1. PdCs₂I₂Br₄ in I4/mmm, no. 139, I_Br⁰, vs. pure elements, 36 atoms/cell: GAM (remark: doubtful: it includes the strain energy of another functional's geometry) formation energy E_f 0.47 eV
2. BeZn3Se4 in P-43m: HSE06 theoretical band gap E_g 2.92 eV
3. CdLi₂SiS₄(100) surface in I-4, no. 82, 14.0 Å thick film: r2SCAN theoretical minimum direct band gap 3.168 eV [experiment: bulk CdLi2SiS4 (Pmn21): band gap = 3.76 eV]
4. AlZr₄(110) surface in I4/m, no. 87, 14.9 Å thick film: PBEsol theoretical band gap E_g 0.00 eV
5. Al₂Cu₄Ag(100) surface in I4/mmm, no. 139, 6.0 Å thick film: HSE06 (remark: doubtful: the cells may differ in a second way, such as a distortion that only some of them made, so their differences needn't come from the stated change) density of states within about 0.2 eV of the Fermi energy 0.270 states/eV per atom
6. CoRh₄Ir₅ in P4/mmm, no. 123: PET-OMat-S (machine-learned potential) G_VRH 174.9 GPa, isotropic Young's modulus in the Voigt–Reuss–Hill (VRH) scheme 434.8 GPa, elastic stiffness c11 536.6 GPa, elastic stiffness c12 121.3 GPa, elastic stiffness c13 193.2 GPa, elastic stiffness c33 449.8 GPa
7. AlScGe(100) surface in Cmcm, no. 63, 3.9 Å thick film: PET-OMat-S (machine-learned potential) E_surf 1.16 J/m²
8. ZrHfSeTe₃ in Cm, no. 8, ultrathin sheet, 1-layer: LDA (remark: doubtful) work function φ 5.05 eV
9. Ti₄C(10-11) surface in R-3m, no. 166, 10.3 Å thick film: r2SCAN work function φ 3.15 eV
10. SnMgSi₂O₆ in R3, no. 146: r²SCAN+rVV10 conduction-band effective mass 1.32 m0
11. Sr2NH in R-3m, (10-10) surface, 5.4 Å film: PBEsol conduction band minimum below the vacuum level 2.13 eV
12. Sn2GeSi9 in Pmm2, Al substituting for Si (site 4 of 9), 1 in 36: PBEsol substitutional energy 0.59 eV
13. cubic indium monoarsenide in F-43m, no. 216, B_In, doped with 6.25% boron: HSE06 theoretical largest spacing between adjacent energy levels near the Fermi level 0.444 eV, theoretical ε(lowest unoccupied) − ε(highest occupied) 0.444 eV [experiment: undoped InAs (zinc blende, F-43m): band gap = 0.42 eV]
14. Bi₃Se₃O(0001) surface in P6₃/m, no. 176, 12.1 Å thick film: GAM work function φ 3.75 eV
15. Sr₆S₅Se(010) surface in C2/m, no. 12, 12.7 Å thick film: HSE06 theoretical minimum direct band gap 3.028 eV
16. Zn₆SeTe₅ in Cm, no. 8: r2SCAN lattice parameter along the a axis 15.85 Å, b-axis lattice constant 4.266 Å, length of lattice vector c 10.18 Å
17. In6GaBi in P4/mmm, Cd substituting for In (next to 4 Ga and 8 In), 1 in 24: PBEsol (remark: doubtful) substitutional energy -0.01 eV
18. Ga₂AlFe₉ in Immm, no. 71: PBEsol V/N 11.4 A^3/atom
19. Al₅P₃As₂(010) surface in Cm, no. 8, 5.9 Å thick film: PET-OMat-S (machine-learned potential) E_surf 0.84 J/m²
20. MnAuCs₂Br₆(100) surface in I4/mmm, no. 139, 3.9 Å thick film: r2SCAN E_surf 0.14 J/m²
21. W₆Ti in R-3m, no. 166, Sc_Ti, site fraction 1/4: r2SCAN lattice parameter along the a axis 4.479 Å, length of lattice vector c 19.27 Å, mean dopant–neighbour distance over the 8 closest atoms 2.789 Å, relative variation of the volume per atom 0.767 %
22. Al₄Rh₃ in C2/m, no. 12: LDA density of states within about 0.4 eV of the Fermi energy 0.428 states/eV per atom
23. AlCr₃FeMgO₈ in R3m, no. 160, Vac_Cr⁰, vs. pure elements, 28 atoms/cell: vdW-DF-C09 (remark: not the ground state; doubtful: it includes the strain energy of another functional's geometry) formation energy E_f 3.57 eV
24. Ta₃Ti in P4/mmm, no. 123, Vac_Ta⁰ (next to 4 Ta and 4 Ti), supercell of 32 atoms, under titanium-rich conditions: BEEF-vdW (remark: doubtful: it includes the strain energy of another functional's geometry) formation energy E_f 2.50 eV
25. Sn₄OF₆(010) surface in P2₁2₁2₁, no. 19, 10.7 Å thick film: BLYP (remark: doubtful: it includes the strain energy of another functional's geometry) E_surf 0.03 J/m²
26. GaPd₂Ba in Pmmn, no. 59, Baᵢ⁰, vs. pure elements, 32 atoms/cell: r²SCAN-L (remark: doubtful: it includes the strain energy of another functional's geometry) formation energy E_f 2.07 eV
27. Zn₅HgTe₆ in R3, no. 146, Zn_Te⁰ (site 2 of 4), 24-atom supercell: DSH (remark: doubtful) net spin magnetic moment per cell 2 μ_B, largest atomic spin magnetic moment 0.201 μ_B
28. AlCr₅V₆ in C2/m, no. 12: r2SCAN lattice parameter along the a axis 7.144 Å, b-axis lattice constant 12.44 Å, length of lattice vector c 4.104 Å
29. Mo₃W₂Ta₃(100) surface in Immm, no. 71, 8.0 Å thick film: r²SCAN+SOC (remark: doubtful: it includes the strain energy of another functional's geometry) E_surf 3.70 J/m²
30. Pt₅MoV₄(110) surface in P4/mmm, no. 123, 7.6 Å thick film: vdW-DF3-opt2 work function φ 5.04 eV
31. InPt₂Y₂(100) surface in P4/mbm, no. 127, 11.5 Å thick film: r2SCAN nearest-neighbor distance averaged over all atoms 2.863 Å, geometric slab thickness excluding atomic radii 10.14 Å, minimum atomic pair distance r_min 2.802 Å
32. vanadium trichloride in R-3, no. 148: rev-vdW-DF2 E_form -1.41 eV per atom [experiment: formation enthalpy = -143 kcal/mol (298 K)]